Simulation summary

| Formula | Symmetry | Case | Method | Calculated direct gap E_g,dir [eV] | measured |
|---|---|---|---|---|---|
| B2AsSb | P-4m2, tetragonal | - | LDA | 0.861 | - |
| ordered Mg0.25Zn0.75O | Amm2, orthorhombic | - | PBE0@PBE | 3.863 | Mg0.25Zn0.75O (alloy, wurtzite, P63mc): band gap = 3.8 eV (film, 300 K, optical absorption) |
| BiVO4 (bismuth vanadium tetraoxide) | P4/nbm, tetragonal | under biaxial strain of -2% in the (001) plane | HSE06 | 2.268 | - |
| ordered Cd0.5Zn0.5Te | P3m1, trigonal | - | r2SCAN+D4 | 1.260 | - |